Compound, Space group, Case, Functional, Remark, Result, experiment
InAlAsSb, P3m1, -, PBE+D3(BJ), -, V/N 28.6 Å3/atom, -
hexagonal FeGe, No. 191, no spin, TPSS, -, V/N 13.8 Å3/atom, FeGe (P213): volume 12.89 Å³/atom (diffraction)
SnGeSi6, P-42m, at 1.5 GPa, GFN1-xTB (tight binding), -, V/N 22.9 Å3/atom, -
PbZn, No. 51, -, DFT (r2SCAN), -, N(E) within ~0.2 eV of EF 0.414 states/eV per atom; Fermi velocity averaged over the Fermi surface 10.87 10⁵ m/s, -
AlIn5N6, No. 157, -, DFT (LDA), doubtful: it includes the strain energy of another functional's geometry, formation energy per atom -0.45 eV per atom, -
NbO8Ta2Ti, No. 71, at 6 GPa, DFT (r2SCAN), -, calculated Eg 0.00 eV, -
BaBiSr, No. 44, "-3.6% biaxial strain in the (100) plane, other dimensions held", DFT-PBE, -, mean nearest-neighbour distance 3.424 Å; shortest Bi–X distance (X in the first shell) 3.364 Å; largest Bi–ligand distance in the first coordination shell 3.741 Å, -
CCr2HfN2, No. 139, -, AM05, not the ground state, magnetic moment per atom 0.80 μ_B/atom, -
ordered W0.5Mo0.5SeTe, No. 187, -1.5% biaxial strain in the (0001) plane, PBE+D3(BJ), -, strain energy 6.319 meV per atom; mean in-plane normal stress in the tension-positive convention -3.084 GPa, -
Al2IrMnPt4, No. 166, -, PET-OMat-S (machine-learned potential), -, formation energy per atom -0.52 eV per atom, -
CoGe4NiPt2, No. 6, -1.6% uniaxial strain along [100], PET-OMat-S (machine-learned potential), -, strain energy 1.518 meV per atom; σ_uniaxial (tensile > 0) -2.049 GPa, -
Be2O2SSe, No. 160, -, DFT-PBEsol, -, N(E) within ~0.2 eV of EF 0.159 states/eV per atom, -
SnSi2Ge3, Cm, Cm order, PET-OMAD-S (machine-learned potential), -, formation energy per atom 0.05 eV per atom, -
FeSi-type RuSi, -, -, DFT (LDA), -, V/N 12.8 Å3/atom, -
Pd2Si, No. 139, -, DFT (r2SCAN), -, formation energy per atom -0.63 eV per atom, Pd2Si (P-62m): formation enthalpy -240 kJ/mol (298 K)
CHf5MoN5, No. 156, at 8 GPa, DFT-PBE, -, V/N 11.3 Å3/atom, -
AgAsSr, No. 194, +2.4% uniaxial strain along [1-100], DFT (r2SCAN), -, minimum optical phonon frequency ω_min at the Γ point (imaginary modes negative) 56.44 cm-1, -
ordered CdSe0.5Te0.5, No. 156, at 2 GPa, DFT-PBEsol, without LO-TO splitting, ω_max(Γ) 197 cm-1, -
ordered In0.25Ga0.25Al0.5Sb, No. 6, -, DFT-PBE, doubtful: the gap is so narrow that the bands may be inverted, directionally averaged hole effective mass (harmonic mean) 0.084 m₀, -
AlCuIr, No. 156, -, MACE-MPA-0 (machine-learned potential), -, formation energy per atom -0.23 eV per atom, -
Ga2N5SbSc2, No. 119, -, DFT (r2SCAN), doubtful, directionally averaged hole effective mass (harmonic mean) 1.513 m₀, -
NbO2SSr, No. 123, -, MACE-MPA-0 (machine-learned potential), -, minimum optical phonon frequency ω_min at the Γ point (imaginary modes negative) -135.5 cm-1, -
C5MoTi4, No. 166, +0.5% uniaxial strain along [0001], GFN1-xTB (tight binding), -, V/N 10.0 Å3/atom, -
SnSi5, P2/m, -, GFN1-xTB (tight binding), -, θD from the mean sound velocity 408.6 K, -